Simulation summary

orthorhombic sodium borofluoride by HSE06 -> cell volume per atom 12 A^3/atom [experiment: volume 12.11 Å³/atom (diffraction)]
NaMoIn2F6 in Fm-3m by LDA -> net magnetic moment μ 0.3 μB/atom
Pd3Cu in I4/mmm by LDA -> calculated VBM–CBM gap 0.0 eV
Eu3Bi2 in P-3m1 by PBEsol+U -> electronic density of states near the Fermi level (within about 0.2 eV) 0.037 states/eV per atom, spin polarisation in the vicinity of the Fermi level 52.24 %, largest atomic spin magnetic moment 6.759 μ_B
Nb2IrAl3 in P63/mmc by HSE06 -> enthalpy of formation -0.7 eV/atom
VCo3Al2 in P4/mmm, +1.2% uniaxial strain along [001] by LDA (VWN) -> net magnetic moment μ 0.2 μB/atom
silver(I) dicyanamide in Pnma, under uniaxial strain of -3% in the [001] direction, other dimensions fixed by r2SCAN -> strain energy 0.851 meV/atom, uniaxial stress (tension positive) -0.640 GPa
ZrNiCuAl in F-43m by SOGGA11 (remark: without LO-TO splitting) -> ω_max(Γ) 244 cm^-1
ZrAuGe2 in P4/nmm by HSE12s -> calculated VBM–CBM gap 0.0 eV
ZnNiH3 in Pm-3m by LDA -> electronic density of states near the Fermi level (within about 0.2 eV) 0.289 states/eV per atom
CsKPdI3Cl in Pm by r2SCAN+rVV10 (remark: doubtful: it includes the strain energy of another functional's geometry) -> enthalpy of formation -1.4 eV/atom
CdSiSb2 in I-42d by r2SCAN -> bulk modulus 51 GPa
ScGa2AlN4 in P-42m by PBEsol -> enthalpy of formation -1.0 eV/atom
InAlGa3PAs4 in Cm by optPBE-vdW (remark: doubtful: it includes the strain energy of another functional's geometry) -> formation energy referenced to the Cm phases of InAl4PAs4 and InGa4PAs4 -3.177 meV/atom
Ag2Au3Sn in P1 by MACE-MPA-0 (machine-learned potential) -> enthalpy of formation -0.1 eV/atom
Sr2PtH4 in I4/mmm, +2% equibiaxial strain in (001), other strain components zero by PBEsol -> minimum optical phonon frequency ω_min at the Γ point (imaginary modes negative) 78.91 cm^-1